B1WC gives stannite HgCu2SiTe4 a theoretical VBM–CBM gap of 0.8 eV.
r²SCAN predicts that trigonal B3PAsSb (P3m1) has a lowest zone-center optical phonon frequency (negative if imaginary) of 110.2 cm⁻¹, a lattice thermal conductivity at 300 K, averaged over x, y and z of 156.6 W/m-K, a lattice thermal conductivity κ_⊥ (normal to c) at 300 K of 192.8 W/m-K, a lattice thermal conductivity κ_L along c at 300 K of 84.08 W/m-K and a directionally averaged lattice thermal conductivity at 300 K without isotope scattering of 179.4 W/m-K.
HSE06 predicts that ramsdellite-type TiO2 (P = 5 GPa) has a theoretical E_g^dir of 4.383 eV. When TiO2 (anatase, I41/amd) at ambient pressure is measured, the smallest direct gap is 3.98 eV (experiment quoted from earlier work).
r²SCAN gives rhombohedral GaCuPtLa (R3m) a near-Fermi-level density of states (DOS, window half-width ≈ 0.2 eV) of 0.543 states/eV per atom, a Fermi-surface average of v_F of 5.347 10⁵ m/s, an orientationally averaged unscreened plasma frequency of 4.936 eV, an intraband plasma frequency ω_p (E ∥ ab) of 5.564 eV, a ħω_p,c of 3.344 eV and an orientation-averaged ρλ product of 13.65 10⁻¹⁶ Ω m².